Calculated properties

Q: What does HSE06 hybrid DFT give for Li$_{2}$CaI$_{4}$ in C2/m?
A: The unit-cell edge length a is 14.97 Å, the lattice constant b is 4.622 Å, the lattice parameter c is 7.775 Å, the density is 3.558 g/cm³, the average nearest-neighbor distance ⟨d$_{NN}$⟩ is 2.803 Å and the cell angle beta (conventional cell) is 103.1 deg.

Task: estimate the DFT (PBEsol) result for KNa$_{2}$Sb in R3m.
Answer: calculated band-gap energy 0.19 eV
Experiment gives KNa2Sb (Fm-3m) a band gap of 1.0 eV.

Q: What does HSE06 hybrid DFT give for RbScGeCl6 in No. 149 (-1.5% isotropic strain within the (10-10) plane)?
A: The calculated band-gap energy is 4.42 eV.

Q: What does DFT-LDA give for HfRhP in F$\bar{4}$3m?
A: The lowest Γ-point phonon frequency excluding acoustic modes (imaginary reported as negative) is 218.1 cm-1 and the Δn (n$_{e}$ − n$_{o}$) is 0.000.

Q: What does DFT-LDA give for ReOs in Pmma?
A: The density of states within about 0.4 eV of the Fermi energy is 0.646 states/eV per atom and the ΔE$_{mix}$ vs. P63/mmc Re and P63/mmc Os is -95.73 meV per atom.

Q: What does SevenNet-0+D3(BJ) (machine-learned potential) give for Cu$_{2}$CdSiSe$_{2}$Te$_{2}$ in C2?
A: The atomic volume is 24.5 Å^3/atom.

Task: estimate the r2SCAN meta-GGA result for BaAu$_{2}$GaGe in I$\bar{4}$m2 (-2.25% biaxial strain parallel to (110)).
Answer: unit-cell edge length a 4.650 Å, lattice parameter c 10.60 Å, density 9.780 g/cm³, average nearest-neighbor distance ⟨d$_{NN}$⟩ 2.798 Å, shortest bond length from Ge to its first coordination sphere 2.622 Å and maximum distance from Ge to its first-shell neighbors 2.622 Å

Q: What does DFT (PBEsol) give for ordered CdSe$_{0.5}$S$_{0.25}$Te$_{0.25}$ in Pm (remark: without LO-TO splitting)?
A: The highest phonon wavenumber at q = 0 (without LO–TO splitting) is 258 cm-1.

Q: What does DFT-LDA give for TiSnS3Se in Pm (at 2 GPa)?
A: The density of states within about 0.2 eV of the Fermi energy is 0.278 states/eV per atom.

Task: estimate the r2SCAN meta-GGA result for chalcostibite CuSbS$_{2}$ (under 6 GPa).
Answer: unit-cell edge length a 5.908 Å, lattice constant b 3.698 Å, lattice parameter c 14.03 Å, density 5.405 g/cm³, average nearest-neighbor distance ⟨d$_{NN}$⟩ 2.287 Å and shortest bond length from Cu to its first coordination sphere 2.222 Å
When CuSbS2 (chalcostibite, Pnma) at ambient pressure is measured, the density is 5.011 g/cm³ (calculated from X-ray cell). When CuSbS2 (orthorhombic chalcostibite, Pnma) is measured, a = 6.021, b = 3.802, c = 14.501 Å (powder XRD, on the paper's own axes).

Task: estimate the PET-OMAD-S (machine-learned potential) result for TiPtSi in Pnma.
Answer: atomic volume 14.5 Å^3/atom

Q: What does DFT (PBEsol) give for Ga$_{2}$SiO$_{5}$ in Pnnm?
A: The bulk elastic modulus is 136 GPa.

Task: estimate the r2SCAN meta-GGA result for RhPt$_{2}$ in Immm.
Answer: density of states within about 0.2 eV of the Fermi energy 1.830 states/eV per atom and Fermi velocity averaged over the Fermi surface 3.681 10⁵ m/s

Q: What does HSE06 hybrid DFT give for Cs$_{2}$HgCl in Cmcm (remark: doubtful)?
A: The density of states within about 0.2 eV of the Fermi energy is 0.440 states/eV per atom.

Q: What does GFN1-xTB (tight binding) give for ordered Sn$_{0.125}$Si$_{0.875}$C in F$\bar{4}$3m?
A: The lowest Γ-point phonon frequency excluding acoustic modes (imaginary reported as negative) is 151.3 cm-1.

Task: estimate the HSE06 hybrid DFT result for LiAgPbF$_{6}$ in P312.
Answer: enthalpy of formation -1.98 eV per atom